Simulation summary

At the PET-OMat-S (machine-learned potential) level, AlLuLa$_2$O$_6$ (R-3) ((0001) in-plane biaxial strain of -2.25%) shows a volume per atom of 12.6 Å³/atom.
At the GGA-PBEsol level, ordered Ga$_{0.875}$In$_{0.125}$P (P3m1) shows a volume per atom of 20.7 Å³/atom.
At the EAM (force field) level, Cu$_3$Pt$_3$Co (Imm2) shows a volume per atom of 12.9 Å³/atom.
At the SevenNet-l3i5+D3(BJ) (machine-learned potential) level, Na2ZnHfO4 (C2/m) shows a volume per atom of 11.6 Å³/atom.
At the PBE+U level, V$_3$NiCdO$_{10}$ (C2/m) shows a volume per atom of 13.2 Å³/atom.
According to DFT-LDA, ordered HgTe$_{0.75}$Se$_{0.25}$ (P-43m) ([110] axis strained uniaxially by -0.8%) has a volume per atom of 32.2 Å³/atom.
According to PET-OMat-S (machine-learned potential), ZrMoN2 (P4/mmm) has a volume per atom of 11.1 Å³/atom.
According to Tersoff (force field), SiO$_2$ (C2) ((001) in-plane biaxial strain of +2%) has a volume per atom of 19.0 Å³/atom. Measurements on unstrained SiO2 (P3221) find a volume of 12.56 Å³/atom (298 K, diffraction).
According to PET-OMat-S (machine-learned potential), TaMo (Cmmm) has a volume per atom of 17.0 Å³/atom.
According to PET-OMAD-S (machine-learned potential), PdCs$_2$F$_6$ (Fm-3m) ([111] axis strained uniaxially by +2%) has a volume per atom of 20.3 Å³/atom. In experiments on unstrained PdCs2F6 (Fm-3m), the volume is 20.25 Å³/atom (diffraction).
At the GGA-PBEsol level, PtTe2 (P-3m1) (-1.5% biaxial strain in the (10-10) plane) shows a volume per atom of 24.7 Å³/atom. When unstrained PtTe2 (P-3m1) is measured, the volume is 24.43 Å³/atom (diffraction).
According to RPBE, CuIr (Pm-3m) has a volume per atom of 13.5 Å³/atom.